Calculated properties

Crystal & Space group & Method & Bulk modulus [GPa] & measured \\
\hline
trigonal Cd4Sb2O9 & P-3c1 & r²SCAN & 144 & - \\
triclinic Fe3SI4 & P1 & r²SCAN+U+rVV10 & 12 & - \\
monoclinic Cu3SnO4 & C2/m & r²SCAN+U+rVV10 & 114 & - \\
cubic VMn3Co8Si4 & Pm-3m & r²SCAN & 232 & - \\
triclinic CuSiO3 & P-1 & r²SCAN+U & 98 & - \\
CuNi9O10 & P-1 & r²SCAN+U & 209 & - \\
tetragonal Ta8Fe16Zn3Ge5 & P4/mmm & r²SCAN & 160 & - \\
Nb6Fe7Al16 & Fm-3m & r²SCAN & 140 & - \\
rhombohedral Ti4FeNi3Pb3Bi & R3m & r²SCAN & 116 & - \\
tetragonal Ni4Pd4Te & I4/mmm & r²SCAN & 160 & - \\
Mn2Al13 & P-1 & r²SCAN & 86 & - \\
Cr3SnN & P-4m2 & r²SCAN & 116 & - \\
CaSnCl6 & R-3 & r²SCAN & 22 & - \\
monoclinic GaV2O4 & C2/c & r²SCAN+U & 192 & - \\
tetragonal CuS2 & P-421m & r²SCAN+rVV10 & 36 & CuS2 (Pa-3): bulk modulus = 99 GPa (powder, synchrotron X-ray diffraction in a diamond anvil cell to 29.6 GPa) \\
monoclinic Ti5MoC6 & C2/m & r²SCAN & 281 & - \\
orthorhombic Bi2Se3 & Pnma & r²SCAN+rVV10 & 31 & Bi2Se3 (rhombohedral tetradymite, R-3m): bulk modulus = 53 GPa (300 K, high-pressure powder XRD) \\
VPdGe & I-4m2 & r²SCAN & 131 & - \\
Tb3Cr3Te4 & Pm & r²SCAN & 50 & - \\
Mn3CoGa2 & Cmmm & r²SCAN & 109 & - \\
rhombohedral CaSn2 & R-3m & r²SCAN & 41 & - \\
monoclinic V3O7 & P21/m & r²SCAN+U+rVV10 & 44 & - \\
cubic Mg3NiO4 & Pm-3m & r²SCAN+U & 175 & - \\
tetragonal Co5AlSi2 & P4/mmm & GGA-PBEsol & 226 & - \\
monoclinic B2O3 & Cc & r²SCAN & 195 & B2O3 (amorphous): bulk modulus = 13 GPa (adiabatic) \\
calcite-type MgCO3 & - & r²SCAN & 117 & bulk modulus = 100 GPa \\
trigonal Al2VSi2O8 & P-3 & r²SCAN+U & 133 & - \\
orthorhombic Sc4O & Cmce & r²SCAN & 80 & - \\
cubic Sc5Co8Sn3 & Pm-3m & r²SCAN & 116 & - \\
ZrV2O4 & P4122 & r²SCAN+U & 135 & - \\
CuIn5S8 & F-43m & r²SCAN+rVV10 & 80 & - \\
cubic Ca4MgCo & F-43m & GGA-PBEsol & 29 & - \\